HfAuIn [F-43m] / PET-OMAD-S (machine-learned potential) / cell volume per atom: 21.7 Å³/atom
SrTaO3 [No. 127] / HSE06 hybrid DFT / cell volume per atom: 13.0 Å³/atom
BaCdS2O8 [No. 148] / MACE-MPA-0 (machine-learned potential) / cell volume per atom: 14.3 Å³/atom
NaAgF2 [No. 11], [100] axis strained uniaxially by +1% / r2SCAN+D3(BJ) / cell volume per atom: 13.1 Å³/atom
chalcopyrite CdSnAs2 / SCAN+rVV10 / cell volume per atom: 28.0 Å³/atom
Cu2Bi2O2SSe [No. 99], [001] axis strained uniaxially by +1.2% / MACE-MPA-0+D3(BJ) (machine-learned potential) / cell volume per atom: 16.4 Å³/atom
Li2O [No. 136], biaxial ε∥ = +2%, (001) plane / rigid-ion Morse (force field) / cell volume per atom: 10.2 Å³/atom [experimental value: unstrained Li2O (Fm-3m): volume = 8.23 Å³/atom (diffraction)]
IrPt4 [No. 87] / HSE06 hybrid DFT / cell volume per atom: 14.9 Å³/atom
NbRhCu4 [F-43m], at 6 GPa / PET-MAD-S 1.6 (machine-learned potential) / cell volume per atom: 12.2 Å³/atom
YScPt2Sb2 [No. 115] / DFT-LDA / cell volume per atom: 21.5 Å³/atom
BaSiF6 [Fm-3m] / r2SCAN+D3(BJ) / cell volume per atom: 19.5 Å³/atom [experimental value: BaSiF6 (R-3m): volume = 13.08 Å³/atom (diffraction)]
Cu2ZnSiS2Se2 [No. 42], biaxial ε∥ = -3%, (001) plane / DFT (PBEsol) / cell volume per atom: 18.6 Å³/atom
Y2GeBr2 [No. 12] / r2SCAN+D3(BJ) / cell volume per atom: 28.8 Å³/atom
rutile WO2, biaxial ε∥ = -0.5%, (100) plane / TM / cell volume per atom: 11.1 Å³/atom [experimental value: unstrained WO2 (P21/c): volume = 11.09 Å³/atom (diffraction)]
elpasolite Cs2NaLuCl6 / HSE06 hybrid DFT / cell volume per atom: 31.2 Å³/atom
Sn3SeTe2 [P-3m1] / WC / cell volume per atom: 30.1 Å³/atom